DFT results

compound & space group & case & theory & remark & calculated minimum direct band gap [eV] & measured \\
\hline
monoclinic BaIn$_{2}$O$_{4}$ & P2$_{1}$/c & - & HSEsol & - & 2.84 & band gap 2.8 eV (monoclinic, powder, diffuse reflectance) \\
monoclinic K$_{3}$Ta$_{2}$AsS$_{11}$ & Cc & using the r²SCAN-relaxed structure & G0W0@r2SCAN, plus r2SCAN's shift by spin-orbit coupling & - & 3.38 & optical gap 2.21 eV (powder, electronic absorption spectroscopy) \\
monoclinic dilead trioxide (Pb$_{2}$O$_{3}$) & P2$_{1}$/c & using the r²SCAN-relaxed structure & QSGW with the vertex & - & 2.67 & - \\
vacancy-ordered double perovskite rubidium hexabromostannate(IV) & - & r2SCAN+rVV10 optimized structure & QSGW with the vertex & - & 3.78 & - \\
MnAl2O4 spinel & Fd-3m & - & revPBE+D3 & D3 may have made this false & 2.46 & - \\
monoclinic K$_{3}$Ta$_{2}$AsSe$_{11}$ & Cc & - & HSEsol & - & 2.02 & - \\
monoclinic InSb$_{2}$Se$_{4}$Br & C2/m & r2SCAN+rVV10 optimized structure & CAM-B3LYP & - & 4.01 & band gap 1.35 eV (UV-vis diffuse reflectance) \\
γ-Ag2WO4 & Fd-3m & - & r2SCAN, corrected for spin-orbit coupling & - & 2.03 & band gap 3.21 eV (powder, diffuse reflectance) \\